hcp scandium in P6₃/mmc was studied in PBE+D3, where its lattice constant a equals 3.269 Å and its lattice constant c equals 5.071 Å. Experimentally, it has a = 3.309, c = 5.268 Å (hexagonal close packed, 298 K, average of several determinations).
lead germanate (Pb₅Ge₃O₁₁) in P3 was studied in RPBE, where its isotropic shear modulus equals 15.7 GPa, its isotropic Young's modulus equals 38.2 GPa, its isotropic Poisson's ratio equals 0.216, its elastic constant C11 equals 49.2 GPa, its elastic constant C12 equals 17.2 GPa and its elastic constant C13 equals 6.7 GPa. Experiment gives Pb5Ge3O11 (P3) a shear modulus of 23.91 GPa (trigonal, single crystal, 298 K, Hill average of single-crystal constants, adiabatic, resonance), a Poisson's ratio of 0.248 (trigonal, single crystal, 298 K, Hill average of single-crystal constants, adiabatic, resonance), a C11 of 67.8 GPa (298 K, ultrasonic pulse superposition), a C12 of 25.2 GPa (298 K, ultrasonic pulse superposition) and a C13 of 17.9 GPa (298 K, ultrasonic pulse superposition).
BaGa4Se7 in Pc (on the r2SCAN+rVV10 structure) was studied in r2SCAN0, where its calculated least direct gap equals 3.55 eV. Experiment gives it a band gap of 2.64 eV.
Within PBEsol, at 300 K with vibrations, on the crystal relaxed again in that, rock-salt KCl in Fm-3m is found to have a volume of 31.6 Å³/atom. In the lab, KCl (Fm-3m) shows a volume of 30.94 Å³/atom (diffraction).